Calculated properties

Os₂ScGe₂ [I4/mmm] was studied in DFT (r2SCAN), where its DOS near EF (about ±0.2 eV) equals 0.628 states/eV per atom, its polycrystalline shear modulus in the Voigt-Reuss-Hill approximation equals 53.02 GPa, its Hill Young's modulus EH equals 144.4 GPa, its elastic tensor component C11 equals 236.9 GPa, its elastic tensor component C12 equals 134.6 GPa and its elastic tensor component C13 equals 142.2 GPa.
Within mBJ, indium pyrosilicate [P2₁/m] (in the Y₂Si₂O₇ lattice) is found to have a conduction-band effective mass of 0.44 m_e.
PbHg3S2Se2 [Pmm2] (Aem2 order) was studied in hybrid DFT (HSE06), where its energy per atom referenced to the Fmm2 atomic arrangement equals -2.511 meV atom⁻¹.
AlTlZn₂Cl₄ [Cm] was studied in DFT (r2SCAN), where its mean atomic volume equals 27.4 Å^3/atom.
Bi₂Sn₃Se₃Te₃ [C2/m] ((010) in-plane biaxial strain of +2%) was studied in DFT (r2SCAN), where its lattice parameter a equals 14.12 Å, its unit-cell edge length b equals 6.070 Å, its unit cell dimension c equals 8.809 Å, its density ρ equals 6.505 g/cm^3, its mean nearest-neighbor separation equals 2.989 Å and its d_min(Sn–first shell) equals 2.886 Å.
Within DFT-PBEsol, Ni₅FeCr₆ [Immm] is found to have a density ρ of 8.077 g/cm^3, a mean nearest-neighbor separation of 2.437 Å, a lattice parameter a of 4.012 Å, a unit-cell edge length b of 5.627 Å, a unit cell dimension c of 12.05 Å and an average Ni-site bond length (8 nearest neighbors) of 2.452 Å.
Ti2PtSiGe [Cmmm] was studied in hybrid DFT (HSE06) (remark: doubtful: it includes the strain energy of another functional's geometry), where its energy per atom referenced to the Pmc21 atomic arrangement equals 5.282 meV atom⁻¹.
Ru₆AgPt [P4/mmm] was studied in rev-vdW-DF2, where its DOS near EF (about ±0.2 eV) equals 1.289 states/eV per atom.
Within hybrid DFT (HSE06), SnGeSe2 [P21/c] is found to have a calculated band gap of 1.25 eV.
Within DFT-PBEsol, silicon(IV) selenide [C2] is found to have a mean atomic volume of 31.9 Å^3/atom. Measurements on SiSe2 (Ibam) find a volume of 28.25 Å³/atom (diffraction).
Within DFT (LDA), PtTiMo₂Se₈ [P2/m] (at p = 2 GPa) is found to have a DOS near EF (about ±0.4 eV) of 0.655 states/eV per atom.
Within DFT (r2SCAN), zinc-blende BeS [F-43m] (+1% biaxial strain in the (001) plane) is found to have a harmonic average of the effective mass of holes over crystal directions of 0.511 m_e, a strain energy Es of 1.494 meV atom⁻¹ and a mean in-plane stress σ∥ (positive = tensile) of 1.714 GPa.
Within DFT-PBEsol, Al₄AgNi₂ [R3m] (in the Ni₂CuAl₄ lattice) is found to have a DOS near EF (about ±0.2 eV) of 0.414 states/eV per atom.
LaSn [Cmcm] was studied in SCAN+rVV10, where its calculated band gap equals 0.00 eV.
KAcFeH6 [P3m1] was studied in DFT-PBEsol, where its min. optical phonon freq. at Γ (imag. as negative) equals 125.1 cm^-1.
Within DFT (LDA), Ni₂Fe₂Co₃Mn [P4̄m2] (remark: not the ground state; doubtful) is found to have a net spin moment of 0.85 Bohr magnetons per atom.